Simulation summary

## TaPtSe<sub>2</sub>Te<sub>2</sub> (space group #10)
r2SCAN+rVV10 results
electronic DOS in a window of about ±0.2 eV centered on the Fermi energy: 0.585 states/eV per atom

## Hf<sub>3</sub>Ni<sub>3</sub>GeSi<sub>2</sub> (space group #189), at 12 GPa
GGA-PBEsol results
electronic DOS in a window of about ±0.2 eV centered on the Fermi energy: 0.442 states/eV per atom

## CoPd (space group #156), +1.2% uniaxial strain along [0001]
GGA-PBE results
electronic DOS in a window of about ±0.2 eV centered on the Fermi energy: 1.048 states/eV per atom
spin polarization ratio near the Fermi energy: -68.98 %
maximum site-projected spin moment: 2.045 Bohr magnetons
total energy per atom referenced to zero strain: 1.452 meV/atom
applied uniaxial stress (σ > 0 for tension): 2.835 GPa
expt.: unstrained CoPd (phase not stated): ordered moment = 2 μB (for Co, neutron diffraction)

## TaPb<sub>2</sub>CGe<sub>2</sub> (space group #156), at 1 GPa
SCAN results
electronic DOS in a window of about ±0.2 eV centered on the Fermi energy: 0.422 states/eV per atom

## VWCN (space group #160), -1% uniaxial strain along [0001]
r²SCAN results
electronic DOS in a window of about ±0.2 eV centered on the Fermi energy: 0.432 states/eV per atom
mean magnitude of the group velocity on the Fermi surface: 4.576 10⁵ m/s
total energy per atom referenced to zero strain: 1.226 meV/atom
applied uniaxial stress (σ > 0 for tension): -3.687 GPa

## ordered CdSe<sub>0.5</sub>Te<sub>0.5</sub> (space group #166), +2.4% uniaxial strain along [0001]
WC results
electronic DOS in a window of about ±0.2 eV centered on the Fermi energy: 0.302 states/eV per atom
mean magnitude of the group velocity on the Fermi surface: 5.117 10⁵ m/s

## Sc<sub>3</sub>Ta<sub>2</sub> (space group #156)
GGA-PBEsol results
electronic DOS in a window of about ±0.2 eV centered on the Fermi energy: 1.281 states/eV per atom

## B1 hafnium(III) nitride, at 1.5 GPa
LDA results
electronic DOS in a window of about ±0.2 eV centered on the Fermi energy: 0.290 states/eV per atom
mean magnitude of the group velocity on the Fermi surface: 11.35 10⁵ m/s
direction-averaged Drude plasma frequency: 9.538 eV
product of resistivity and electron mean free path, averaged over directions: 6.374 10⁻¹⁶ Ω m²
expt.: HfN (Fm-3m): plasma energy = 7.3 eV (film, 295 K, Drude-Lorentz fit to published optical spectra)

## Zr2Fe (space group I4/mcm), +2.25% shear strain between [001] and [110]
LDA results
electronic DOS in a window of about ±0.2 eV centered on the Fermi energy: 1.006 states/eV per atom
total energy per atom referenced to zero strain: 0.764 meV/atom
tangential stress: 0.602 GPa

## Bi (elemental bismuth) (space group #129), at 1.5 GPa
SCAN results
remark: doubtful
electronic DOS in a window of about ±0.2 eV centered on the Fermi energy: 0.535 states/eV per atom
mean magnitude of the group velocity on the Fermi surface: 14.28 10⁵ m/s

## ordered Ta<sub>0.5</sub>Nb<sub>0.5</sub>O<sub>2</sub> (space group #65)
GGA-PBE results
electronic DOS in a window of about ±0.2 eV centered on the Fermi energy: 0.473 states/eV per atom

## NbW<sub>3</sub>C<sub>2</sub>N<sub>2</sub> (space group #25), -2% biaxial strain in the (001) plane
r²SCAN results
electronic DOS in a window of about ±0.2 eV centered on the Fermi energy: 0.211 states/eV per atom
⟨σ<sub>∥</sub>⟩ (tension positive): -18.94 GPa

## ZrSi3C2Ge2 (space group Cmm2), at 5 GPa
r²SCAN results
electronic DOS in a window of about ±0.2 eV centered on the Fermi energy: 0.180 states/eV per atom

## SrFe<sub>2</sub>P<sub>2</sub> (space group #139)
rSCAN results
electronic DOS in a window of about ±0.2 eV centered on the Fermi energy: 0.465 states/eV per atom

## TiIr<sub>2</sub>PtSi<sub>4</sub> (space group #6), -3% uniaxial strain along [010], other dimensions held
SCAN results
electronic DOS in a window of about ±0.2 eV centered on the Fermi energy: 0.455 states/eV per atom

## Nb<sub>3</sub>Ga (space group #223), on the lattice of V3Ga
MS2 results
electronic DOS in a window of about ±0.2 eV centered on the Fermi energy: 0.966 states/eV per atom